Calculations on rutile GeO2 (space group P42/mnm) with r2SCAN yield a static relative permittivity of 12.9. Measurements on it find a static permittivity of 14.5 (single crystal, in the basal plane, infrared reflectance). With r2SCAN, we obtain for ScRbC$_2$S$_5$O (space group P1) a static relative permittivity of 10.1.